- NiAs-type PtSn (P6_3/mmc, No. 194), pH: 1: a Pourbaix diagram (r²SCAN, with tabulated energies of ions and oxides) ΔG_pbx (pH 1, 0.8 V) 1.21 eV atom⁻¹, proportion of atoms other than O and H forming aqueous or gaseous species at 0.8 V and pH 1 0.00 %, volume of oxygen-bearing solid decomposition products relative to the original volume at 0.8 V and pH 1 0.9
- TiCoPt2 (P4/mmm, No. 123), pH: 1: a Pourbaix diagram (r²SCAN, with tabulated energies of ions and oxides) ΔG_pbx (pH 1, 0.8 V) 1.72 eV atom⁻¹, proportion of atoms other than O and H forming aqueous or gaseous species at 0.8 V and pH 1 50 %, volume of oxygen-bearing solid decomposition products relative to the original volume at 0.8 V and pH 1 0.0